{"compound": "ScCuGe", "space_group": "R3m", "method": "r2SCAN", "E_f [eV per atom]": -0.67}
{"compound": "monoclinic La3SbO3", "space_group": "C2/m", "method": "r²SCANh", "V/N [Å³ per atom]": 22.1, "expt.": "volume 22.02 Å³/atom (293 K, diffraction)"}
{"compound": "orthorhombic K2S2O7", "space_group": "Imm2", "method": "HSE06", "computed minimum direct energy gap [eV]": 6.84, "theoretical density [g/cc]": 2.19, "energy relative to competing phases [meV/atom]": 55, "expt.": "K2S2O7 (monoclinic, C2/c): density 2.512 g/cm³"}
{"compound": "tetragonal PaLuBa2O6", "space_group": "I4/m", "method": "r2SCAN", "theoretical density [g/cc]": 7.89, "energy relative to competing phases [meV/atom]": -64, "cohesive energy [eV per atom]": 6.83}
{"compound": "tetragonal Tc2Ba3O7", "space_group": "I4/mmm", "method": "HSE06", "E_f [eV per atom]": -2.36}
{"compound": "tetragonal Ru2NpGe2", "space_group": "I4/mmm", "method": "r2SCAN", "E_f [eV per atom]": -0.61}
{"compound": "tetragonal FeKAs", "space_group": "P4/nmm", "method": "PBE", "net magnetic moment μ [μB per atom]": 0.00}
{"compound": "monoclinic Re2Gd3B10", "space_group": "P2/m", "method": "PBE", "highest magnetic moment on any atom [μB]": 6.88, "μ_0M_s [T]": 0.00, "magnitude of the spin polarization at the Fermi level [%]": 0.0, "energy of the lowest non-ferromagnetic order relative to the ferromagnetic state [meV per magnetic atom]": -1}
{"compound": "tetragonal RhNb7", "space_group": "I4/mcm", "method": "PBE", "V/N [Å³ per atom]": 18.0}
{"compound": "monoclinic Al2NaKS4", "space_group": "P2_1", "method": "r²SCAN+rVV10", "V/N [Å³ per atom]": 22.9}
{"compound": "monoclinic KHSO4", "space_group": "P2_1", "system": "gap: HSE06", "method": "the Bethe-Salpeter equation (on r²SCAN's bands)", "S1 exciton binding energy (BSE) [eV]": 1.572, "ΔEST [meV]": 332.2}
{"compound": "CrSn2TaO6", "space_group": "R3", "method": "r2SCAN", "highest magnetic moment on any atom [μB]": 2.38, "μ_0M_s [T]": 0.00, "energy of the lowest non-ferromagnetic order relative to the ferromagnetic state [meV per magnetic atom]": -2}